Calculated properties

SevenNet-l3i5 (machine-learned potential) predicts that the manganese gallium boride Mn2GaB2 (Cmmm, No. 65) has a VRH shear modulus G of 86.00 GPa, a Young's modulus (Voigt–Reuss–Hill average) of 232.4 GPa, a Voigt-Reuss-Hill Poisson ratio ν_VRH of 0.351, a longitudinal acoustic velocity (polycrystalline average) of 7.229 km/s, a transverse acoustic velocity vT in polycrystalline form of 3.465 km/s and a ΘD (elastic) of 551.0 K.
MACE-MPA-0 (machine-learned potential) gives the copper indium aluminum oxide Cu2InAlO4 (P-3m1, No. 164) a VRH shear modulus G of 42.74 GPa, a Young's modulus (Voigt–Reuss–Hill average) of 115.6 GPa, an elastic constant C11 of 172.8 GPa, an elastic constant C12 of 81.48 GPa, an elastic constant C13 of 87.93 GPa and an elastic constant C33 of 378.5 GPa.
MACE-MPA-0 (machine-learned potential) gives the zirconium oxide Zr8O13 (R-3, No. 148) a VRH shear modulus G of 28.97 GPa, a Young's modulus (Voigt–Reuss–Hill average) of 81.66 GPa, an elastic constant C11 of 180.3 GPa, an elastic constant C12 of 125.6 GPa, an elastic constant C13 of 137.5 GPa and an elastic constant C33 of 191.2 GPa.
PET-MAD-S 1.6 (machine-learned potential) predicts that the tantalum zirconium nitride TaZrN2 (P-6, No. 174) has a VRH shear modulus G of 145.1 GPa, a Young's modulus (Voigt–Reuss–Hill average) of 362.7 GPa, an elastic constant C11 of 402.4 GPa, an elastic constant C12 of 173.4 GPa, an elastic constant C13 of 125.4 GPa and an elastic constant C33 of 520.9 GPa.
MACE-MPA-0 (machine-learned potential) gives ordered MnAs0.25P0.75 (P-6m2, No. 187) (remark: doubtful: it relaxed to a cell whose proportions differ from the given one's by over 8%) a VRH shear modulus G of 53.37 GPa, a Young's modulus (Voigt–Reuss–Hill average) of 128.0 GPa, an elastic constant C11 of 89.58 GPa, an elastic constant C12 of 34.61 GPa, an elastic constant C13 of 90.95 GPa and an elastic constant C33 of 199.1 GPa.
PET-OMat-S (machine-learned potential) gives the W-Cr compound W7Cr (C2/m, No. 12) a VRH shear modulus G of 134.3 GPa, a Young's modulus (Voigt–Reuss–Hill average) of 347.7 GPa, a Voigt-Reuss-Hill Poisson ratio ν_VRH of 0.295, a longitudinal acoustic velocity (polycrystalline average) of 5.104 km/s, a transverse acoustic velocity vT in polycrystalline form of 2.752 km/s and a ΘD (elastic) of 365.4 K.
modified Tersoff (force field) predicts that silicon (Si) has a VRH shear modulus G of 65.03 GPa, a Young's modulus (Voigt–Reuss–Hill average) of 160.1 GPa, an elastic constant C11 of 166.3 GPa, an elastic constant C12 of 65.36 GPa, an elastic constant C44 of 77.05 GPa and a Voigt-Reuss-Hill Poisson ratio ν_VRH of 0.231. When it is measured, the shear modulus is 66.7 GPa (298 K, Voigt-Reuss-Hill average), the Young's modulus is 163 GPa (single crystal, listed for {111} crack plane), the C11 is 166 GPa (diamond, ultrasonic wave propagation), the C12 is 64 GPa (single crystal, 300 K), the C44 is 79.62 GPa (single crystal, 300 K) and the Poisson's ratio is 0.28 (diamond cubic, 300 K, (100) orientation).
DFT (PBE) predicts that cubic GeTe (Fm-3m) has a VRH shear modulus G of 41.21 GPa, a Young's modulus (Voigt–Reuss–Hill average) of 96.20 GPa, an elastic constant C11 of 145.0 GPa, an elastic constant C12 of -0.20 GPa and an elastic constant C44 of 27.66 GPa. In experiments on GeTe (R3m), the shear modulus is 20 GPa (resonant ultrasound spectroscopy at room temperature) and the Young's modulus is 50.9 GPa (resonant ultrasound spectroscopy at room temperature).
SevenNet-l3i5 (machine-learned potential) gives BiSbTe3 (C2, No. 5) (remark: doubtful: it relaxed to a cell whose proportions differ from the given one's by over 8%) a VRH shear modulus G of 3.90 GPa, a Young's modulus (Voigt–Reuss–Hill average) of 10.48 GPa, a Voigt-Reuss-Hill Poisson ratio ν_VRH of 0.343, a longitudinal acoustic velocity (polycrystalline average) of 1.598 km/s, a transverse acoustic velocity vT in polycrystalline form of 0.781 km/s and a ΘD (elastic) of 78.36 K.
PET-OMat-S (machine-learned potential) predicts that the Al-Co-Pt-Ni compound AlCoPtNi (Pmm2, No. 25) has a VRH shear modulus G of 72.82 GPa, a Young's modulus (Voigt–Reuss–Hill average) of 192.5 GPa, a Voigt-Reuss-Hill Poisson ratio ν_VRH of 0.322, a longitudinal acoustic velocity (polycrystalline average) of 5.001 km/s, a transverse acoustic velocity vT in polycrystalline form of 2.563 km/s and a ΘD (elastic) of 366.1 K.
PET-OMat-S (machine-learned potential) predicts that FePdPtNi (Pmmm) has a VRH shear modulus G of 84.57 GPa and a Young's modulus (Voigt–Reuss–Hill average) of 210.9 GPa.
EDIP (force field) gives 8H-silicon carbide (initial structure: P63mc) a VRH shear modulus G of 152.2 GPa, a Young's modulus (Voigt–Reuss–Hill average) of 372.8 GPa, an elastic constant C11 of 436.6 GPa, an elastic constant C12 of 129.0 GPa, an elastic constant C13 of 112.3 GPa and an elastic constant C33 of 453.1 GPa. As measured, SiC (alpha, P63mc) has a shear modulus of 180 GPa (ceramic, 298 K, sintered, nearly fully dense, B and C sintering aids). As measured, SiC (phase not stated) has a Young's modulus of 480 GPa (whisker).
WC gives zinc-blende boron phosphide a VRH shear modulus G of 163.5 GPa, a Young's modulus (Voigt–Reuss–Hill average) of 371.4 GPa, an elastic constant C11 of 347.3 GPa, an elastic constant C12 of 81.24 GPa and an elastic constant C44 of 187.7 GPa. When BP (F-43m) is measured, the shear modulus is 136 GPa, the Young's modulus is 362 GPa (polycrystal, nanoindentation), the C11 is 315 GPa (293 K), the C12 is 83 GPa (single crystal, picosecond interferometry at room temperature) and the C44 is 160 GPa (293 K).
DFT (PBEsol) gives ZnTe (F-43m) a VRH shear modulus G of 24.46 GPa, a Young's modulus (Voigt–Reuss–Hill average) of 63.26 GPa, an elastic constant C11 of 72.10 GPa, an elastic constant C12 of 40.35 GPa and an elastic constant C44 of 32.69 GPa. Experiment gives it a shear modulus of 23.5 GPa, a Young's modulus of 61.3 GPa (bulk sample, nanoindentation), a C11 of 72.2 GPa (cubic), a C12 of 40.78 GPa (cubic, single crystal, 298 K, constant E) and a C44 of 31.2 GPa (cubic).
CHGNet 0.3.0 (machine-learned potential) predicts that cubic zirconium oxysulfide has a VRH shear modulus G of 14.42 GPa, a Young's modulus (Voigt–Reuss–Hill average) of 41.46 GPa, an elastic constant C11 of 118.8 GPa, an elastic constant C12 of 108.0 GPa, an elastic constant C44 of 27.12 GPa and a Voigt-Reuss-Hill Poisson ratio ν_VRH of 0.438.
MACE-MPA-0+D3(BJ) (machine-learned potential) gives the lanthanum scandium indium oxide LaScIn2O6 (P-3m1, No. 164) a VRH shear modulus G of 48.17 GPa, a Young's modulus (Voigt–Reuss–Hill average) of 130.1 GPa, an elastic constant C11 of 209.6 GPa, an elastic constant C12 of 130.0 GPa, an elastic constant C13 of 111.5 GPa and an elastic constant C33 of 189.1 GPa.
MACE-MPA-0 (machine-learned potential) gives Mg4SSeTe2 (P3m1) a VRH shear modulus G of 15.04 GPa, a Young's modulus (Voigt–Reuss–Hill average) of 40.60 GPa, an elastic constant C11 of 66.20 GPa, an elastic constant C12 of 36.49 GPa, an elastic constant C13 of 31.38 GPa and an elastic constant C33 of 74.10 GPa.
PBE+D3(BJ) gives PtTiSSe3 (P3m1, No. 156) a VRH shear modulus G of 30.81 GPa, a Young's modulus (Voigt–Reuss–Hill average) of 76.68 GPa, an elastic constant C11 of 134.8 GPa, an elastic constant C12 of 41.25 GPa, an elastic constant C13 of 24.78 GPa and an elastic constant C33 of 52.39 GPa.
MACE-MPA-0 (machine-learned potential) predicts that the Ti-Co-Al compound TiCo4Al (F-43m, No. 216) has a VRH shear modulus G of 71.97 GPa, a Young's modulus (Voigt–Reuss–Hill average) of 192.1 GPa, an elastic constant C11 of 268.8 GPa, an elastic constant C12 of 155.6 GPa, an elastic constant C44 of 84.51 GPa and a Voigt-Reuss-Hill Poisson ratio ν_VRH of 0.334.
DFT (PBE) gives α-quartz SiO2 (P3221) a VRH shear modulus G of 42.20 GPa, a Young's modulus (Voigt–Reuss–Hill average) of 87.38 GPa, an elastic constant C11 of 81.94 GPa, an elastic constant C12 of -1.20 GPa and an elastic constant C13 of 8.32 GPa. In experiments on it, the shear modulus is 44.3 GPa (295 K, Voigt-Reuss-Hill average of measured elastic constants), the Young's modulus is 76 GPa (quartz, single crystal, whisker, along whisker axis), the C11 is 86.76 GPa (303 K, resonant ultrasound spectroscopy), the C12 is 6.98 GPa (α-quartz, 298 K, constant electric field) and the C13 is 11.93 GPa (α-quartz).
RPBE+D3 predicts that InB3Sb4 (P-43m, No. 215) (remark: doubtful) has a VRH shear modulus G of 46.76 GPa, a Young's modulus (Voigt–Reuss–Hill average) of 116.2 GPa, an elastic constant C11 of 124.0 GPa, an elastic constant C12 of 50.54 GPa, an elastic constant C44 of 54.93 GPa and a Voigt-Reuss-Hill Poisson ratio ν_VRH of 0.242.
MACE-MPA-0 (machine-learned potential) gives the scandium indium gallium oxide ScInGa2O6 (R3, No. 146) a VRH shear modulus G of 74.50 GPa, a Young's modulus (Voigt–Reuss–Hill average) of 196.0 GPa, an elastic constant C11 of 299.3 GPa, an elastic constant C12 of 145.9 GPa, an elastic constant C13 of 113.2 GPa and an elastic constant C33 of 262.1 GPa.
DFT (PBE) predicts that the calcium gold arsenide CaAuAs (P6_3/mmc, No. 194) has a VRH shear modulus G of 29.75 GPa, a Young's modulus (Voigt–Reuss–Hill average) of 77.08 GPa, an elastic constant C11 of 144.8 GPa, an elastic constant C12 of 82.62 GPa, an elastic constant C13 of 23.43 GPa and an elastic constant C33 of 75.24 GPa.
PET-OMat-S (machine-learned potential) gives the lanthanum gold cobalt antimonide La2AuCoSb4 (P-4m2, No. 115) a VRH shear modulus G of 29.02 GPa, a Young's modulus (Voigt–Reuss–Hill average) of 75.49 GPa, an elastic constant C11 of 104.2 GPa, an elastic constant C12 of 40.62 GPa, an elastic constant C13 of 50.30 GPa and an elastic constant C33 of 79.39 GPa.
PBE+rVV10L predicts that Ti3InN4 (Pm-3m) (remark: doubtful) has a VRH shear modulus G of 133.5 GPa.
PET-OMat-S (machine-learned potential) predicts that the strontium calcium ruthenium oxide SrCaRu2O6 (Fm-3m, No. 225) has a VRH shear modulus G of 54.62 GPa, a Young's modulus (Voigt–Reuss–Hill average) of 146.6 GPa, an elastic constant C11 of 242.6 GPa, an elastic constant C12 of 110.1 GPa, an elastic constant C44 of 47.98 GPa and a Voigt-Reuss-Hill Poisson ratio ν_VRH of 0.342.
PET-MAD-S 1.6 (machine-learned potential) predicts that InScN2 (P3m1) has a VRH shear modulus G of 47.41 GPa, a Young's modulus (Voigt–Reuss–Hill average) of 127.1 GPa, an elastic constant C11 of 220.9 GPa, an elastic constant C12 of 115.8 GPa, an elastic constant C13 of 105.9 GPa and an elastic constant C33 of 139.6 GPa.
DFT (PBEsol) gives NaCl-type silver iodide a VRH shear modulus G of 13.90 GPa, a Young's modulus (Voigt–Reuss–Hill average) of 37.96 GPa, an elastic constant C11 of 74.54 GPa, an elastic constant C12 of 33.21 GPa and an elastic constant C44 of 10.61 GPa. In experiments on AgI (β, P63mc), the shear modulus is 4.4 GPa and the Young's modulus is 12 GPa.
DFT-LDA predicts that ordered Cd0.5Hg0.5Te (P3m1, No. 156) has a VRH shear modulus G of 14.35 GPa, a Young's modulus (Voigt–Reuss–Hill average) of 38.93 GPa, an elastic constant C11 of 65.69 GPa, an elastic constant C12 of 38.45 GPa, an elastic constant C13 of 30.66 GPa and an elastic constant C33 of 77.36 GPa.
MACE-MPA-0 (machine-learned potential) predicts that calcium tellurate (CaTeO4) (Cmcm, No. 63) has a VRH shear modulus G of 17.65 GPa, a Young's modulus (Voigt–Reuss–Hill average) of 44.04 GPa, a Voigt-Reuss-Hill Poisson ratio ν_VRH of 0.248, a longitudinal acoustic velocity (polycrystalline average) of 3.661 km/s, a transverse acoustic velocity vT in polycrystalline form of 2.120 km/s and a ΘD (elastic) of 276.1 K.
MACE-MPA-0 (machine-learned potential) predicts that CuInSe2 (Amm2) has a VRH shear modulus G of 14.75 GPa, a Young's modulus (Voigt–Reuss–Hill average) of 39.99 GPa, a maximum phonon frequency at Γ (simulation cell) of 208.1 1/cm, an energy relative to the I-42d ordering of 55.28 meV/atom, a Voigt-Reuss-Hill Poisson ratio ν_VRH of 0.356 and a longitudinal acoustic velocity (polycrystalline average) of 3.465 km/s. Experiment gives CuInSe2 (I-42d) a shear modulus of 21.81 GPa (polycrystal, 295 K, from pulse-echo speeds of sound), a Poisson's ratio of 0.35 (polycrystal, 295 K, from pulse-echo speeds of sound) and a longitudinal speed of sound of 4.143 km/s (polycrystal, 295 K, ultrasonic pulse-echo). Experiment gives CuInSe2 (chalcopyrite, I-42d) a Young's modulus of 68.8 GPa (ultrasound).
r2SCAN meta-GGA predicts that tantalum phosphide (TaP) (I4_1md, No. 109) has a VRH shear modulus G of 126.0 GPa, a Young's modulus (Voigt–Reuss–Hill average) of 316.2 GPa, an elastic constant C11 of 376.1 GPa, an elastic constant C12 of 168.6 GPa, an elastic constant C13 of 137.1 GPa and an elastic constant C33 of 311.1 GPa.